TiMo2NbC2 (space group Pm) / r2SCAN / electron-phonon interaction constant lambda 0.372 / electronic mean free path at T = 300 K 6.741 nm
ScCo4Au (space group F-43m) / HSE06 / net magnetization 1.06 μB/atom
Ru6Zn2Si3Ge (space group I4mm) / r2SCAN / DOS near EF (about ±0.4 eV) 0.560 states/eV per atom / maximum phonon frequency at Γ (simulation cell) 369.7 1/cm
CsKS2 (space group Imm2) / PBEsol / average electron effective mass 0.73 m₀
Cs2MgH4 (space group I4/mmm), (100) biaxial strain, ε = -2.4% / PBEsol / lowest Γ-point phonon frequency excluding acoustic modes (imaginary reported as negative) 64.11 1/cm / ε∞ (isotropic average) 3.946 / orientationally averaged refractive index in the long-wavelength limit 1.987
Ga3AlPAs3 (space group Pmm2), [010] axis strained uniaxially by +0.75% / r2SCAN / calculated VBM–CBM gap 1.40 eV
Lu2AsBi (space group R-3m), (0001) biaxial strain, ε = +1.2% / PBEsol / lowest Γ-point phonon frequency excluding acoustic modes (imaginary reported as negative) 86.05 1/cm
La3FeBi (space group R3m) / AM05 (remark: without LO-TO splitting) / highest phonon wavenumber at q = 0 (without LO–TO splitting) 146 1/cm
SrBe2PAs (space group I4mm) / TM / hole effective mass mh* harmonically averaged over directions 0.189 m₀
Cs2TiBr4Cl2 (space group I4/mmm) / optB88-vdW / formation energy from the elements -2.01 eV per atom
NbPd (space group P4/mmm) / TPSS / DOS near EF (about ±0.2 eV) 0.776 states/eV per atom / average vF 5.299 10⁵ m/s
InGa2AlAs4 (space group I-42m) / r2SCAN / calculated VBM–CBM gap 0.98 eV
Pt5Zn (space group C2/m) / r2SCAN+SOC / calculated VBM–CBM gap 0.00 eV
Cd2Zn3S3Se2 (space group R3m) / PET-MAD-S 1.6 (machine-learned potential) / Hill-averaged shear modulus GH 22.77 GPa / Hill Young's modulus EH 60.71 GPa / c11 88.96 GPa / c12 44.51 GPa / c13 41.02 GPa / c33 119.1 GPa
PbSnS3 (space group C2/m) / HSEsol / calculated VBM–CBM gap 1.15 eV; vs measured: PbSnS3 (orthorhombic, Pnma): band gap = 1.05 eV
TeS2 (tellurium disulfide) (space group R-3m), [11-20] axis strained uniaxially by +3.6% / HSE06+D3 / atomic volume 25.6 Å³/atom
B2 MnPd (space group Pm-3m) / HSE03 (remark: not the ground state) / net magnetization 2.42 μB/atom
lonsdaleite elemental silicon, (0001) biaxial strain, ε = -0.75% / CAM-B3LYP / atomic volume 19.8 Å³/atom; vs measured: unstrained Si (Fd-3m): volume = 20.02 Å³/atom (300 K, diffraction)
Ga4AlP3As2 (space group R3m), +3% biaxial strain in the (10-10) plane, other dimensions held / PBEsol / lowest Γ-point phonon frequency excluding acoustic modes (imaginary reported as negative) 46.87 1/cm
V4AgCuC2 (space group P-6m2) / PET-MAD-S 1.6 (machine-learned potential) / lowest Γ-point phonon frequency excluding acoustic modes (imaginary reported as negative) 57.26 1/cm
YScZn2 (space group Fm-3m) / HSE06 / formation energy from the elements -0.39 eV per atom
HfWGeSi3 (space group P4mm) / PET-OMAD-S (machine-learned potential) / incompressibility 164 GPa
BeO2 (space group Pa-3), +2% biaxial strain in the (001) plane / PBEsol / atomic volume 6.6 Å³/atom
In4N2PSb (space group P3m1), (0001) biaxial strain, ε = -2% / r2SCAN (remark: doubtful: the k-mesh, or the interpolation on it, may be too coarse) / lattice constant c 13.47 angstrom / largest In–ligand distance in the first coordination shell 2.727 angstrom
Ba2CdB2O6 (space group C2/m) / r2SCAN / atomic volume 13.6 Å³/atom
Ba4Hf3O10 (space group I4/mmm), P = 8 GPa / PBEsol / lowest Γ-point phonon frequency excluding acoustic modes (imaginary reported as negative) 50.46 1/cm / ε∞ (isotropic average) 4.666 / orientationally averaged refractive index in the long-wavelength limit 2.160 / refractive index difference ne − no 0.015
Mg2CdZnO4 (space group Amm2) / PET-OMAD-S+D3(BJ) (machine-learned potential) / Hill-averaged shear modulus GH 33.35 GPa / Hill Young's modulus EH 91.74 GPa / Poisson's ratio from the Hill-averaged bulk and shear moduli 0.375 / longitudinal wave speed cL in a polycrystal 5.919 km/s / transverse sound velocity vt of the polycrystalline aggregate 2.644 km/s / Debye temperature derived from elastic moduli 381.3 K
MgHgO2 (space group Pmmn) / vdW-DF-C09 (remark: doubtful: it includes the strain energy of another functional's geometry) / formation energy from the elements -1.69 eV per atom
Ba2SrMn2O8 (space group R-3m), (0001) biaxial strain, ε = +0.75% / PBEsol / calculated VBM–CBM gap 1.01 eV
RuCo2Ag (space group P3m1), P = 3 GPa / LAK / DOS near EF (about ±0.2 eV) 0.771 states/eV per atom / average vF 3.532 10⁵ m/s / degree of spin polarisation around EF -48.13 % / largest atomic spin magnetic moment 2.032 Bohr magnetons
Mg2SnSiN4 (space group I-4) / LDA / average electron effective mass 0.28 m₀
In5As3SO2 (space group Pmm2), [100] axis strained uniaxially by -0.8% / PBEsol (remark: without LO-TO splitting) / highest phonon wavenumber at q = 0 (without LO–TO splitting) 499 1/cm